Simulation summary

WC predicts that a (100) slab of tetragonal Sr2Sb [I4/mmm] (d_slab = 7.4 Å) has a theoretical energy band gap of 0.0 eV.
HSEsol gives orthorhombic Cd2HgTe3 [Cmc21] a theoretical energy band gap of 1.0 eV.
LAK gives a sheet of PbAt2 [R-3m] (3 layers) a theoretical energy band gap of 2.0 eV.
PBEsol+DMFT predicts that CrSb3SeS7 [R3m] has a theoretical energy band gap of 0.0 eV.
DFT (r2SCAN) predicts that a (100) slab of monoclinic Fe5O8 [C2/m] (d_slab = 14.3 Å) has a theoretical energy band gap of 0.0 eV.
DFT (r2SCAN) predicts that a (100)-cut slab of Fe5Rh (around 13 Å in thickness) has a theoretical energy band gap of 0.0 eV.
DFT (PBEsol) gives orthorhombic CsRbInBr5 [Pmmm] a theoretical energy band gap of 1.7 eV.
DFT (r2SCAN) gives tetragonal Ti2MoCo [P4/mmm] a theoretical energy band gap of 0.0 eV.
r2SCAN+rVV10 gives the (001) surface of LuPO4 [I41/a] (11.0 Å film) a theoretical energy band gap of 5.7 eV. In experiments on bulk LuPO4 (I41/amd), the optical gap is 8.6 eV (host exciton creation energy).
WC gives monoclinic PdAuCu3 [C2/c] a theoretical energy band gap of 0.0 eV.
MS-PBEl predicts that a (11-20) slab of trigonal SrMgZn2Si2 [P-3m1] (d_slab = 8.4 Å) has a theoretical energy band gap of 0.0 eV.
HSE03 gives a (11-20) slab of trigonal TiMo2 [P-3m1] (d_slab = 8.8 Å) a theoretical energy band gap of 0.0 eV.
optPBE-vdW gives a (0001) slab of hexagonal CmCl3 [P63/m] (d_slab = 4.1 Å) a theoretical energy band gap of 2.7 eV.
HSEsol gives orthorhombic LiTaO3 [Cmcm] a theoretical energy band gap of 5.2 eV. In experiments on LiTaO3 (R3c), the band gap is 4.53 eV (powder, diffuse reflectance).
PBEsol+DMFT gives a (100) slab of tetragonal SrRh2Sn2 [I4/mmm] (d_slab = 6.6 Å) a theoretical energy band gap of 0.0 eV.
DFT (PBEsol) predicts that a (110) slab of tetragonal Ti3AuAl2 [P4/mmm] (d_slab = 4.0 Å) has a theoretical energy band gap of 0.0 eV.
DFT (r2SCAN) predicts that tetragonal YbSb2O4Cl [P4/mmm] (remark: 4f levels left out) has a theoretical energy band gap of 0.0 eV.
r2SCAN+D3(BJ) gives a nanosheet of orthorhombic MgSn2O3 [Pmmn] (1-layer) a theoretical energy band gap of 2.9 eV.
DFT-LDA predicts that a nanosheet of rhombohedral CdBr2 [R-3m] (1-layer) has a theoretical energy band gap of 3.6 eV.
DFT (r2SCAN) predicts that a (110) slab of tetragonal V8Ru [I4/mmm] (d_slab = 12.6 Å) has a theoretical energy band gap of 0.0 eV.
DFT (PBEsol) predicts that the (010) surface of CsTlTeSe2 [C2/m] (8.1 Å film) has a theoretical energy band gap of 0.2 eV.
HSEsol predicts that a (11-20) slab of rhombohedral AuIn2Sn2Sb [R-3m] (d_slab = 5.4 Å) has a theoretical energy band gap of 0.0 eV.
hybrid DFT (HSE06) predicts that SnPtO4 [I41md] has a theoretical energy band gap of 2.7 eV.
r2SCAN+SOC gives a (101) slab of tetragonal YAg8 [I4/mmm] (d_slab = 7.6 Å) a theoretical energy band gap of 0.0 eV.
hybrid DFT (HSE06) predicts that tetragonal MgRhZn [I4/mmm] has a theoretical energy band gap of 0.0 eV.
HSE06+D3(BJ) gives a sheet of Nb3Se2 [I4/mmm] (3 layers) a theoretical energy band gap of 0.0 eV.
DFT (r2SCAN) gives monoclinic La2PtPdAsP [Cm] a theoretical energy band gap of 0.0 eV.
DFT (PBEsol) gives triclinic Y2Pt2Ga2Sn [P1] a theoretical energy band gap of 0.0 eV.
HLE17 gives a sheet of TiS3 [Cmcm] (1 layer) a theoretical energy band gap of 0.6 eV. Experimentally, TiS3 (P21/m) has an optical gap of 1.07 eV (at an unstated temperature, from the photocurrent's spectrum, on interconnected ribbons).
hybrid DFT (HSE06) gives a (10-10) slab of trigonal WTi2O6 [P-31m] (d_slab = 12.9 Å) a theoretical energy band gap of 0.0 eV.
r2SCAN+SOC predicts that hexagonal WMo3Ru4 [P-6m2] has a theoretical energy band gap of 0.0 eV.
hybrid DFT (HSE06) predicts that hexagonal Hf3Zr3AuSb2 [P-62m] has a theoretical energy band gap of 0.0 eV.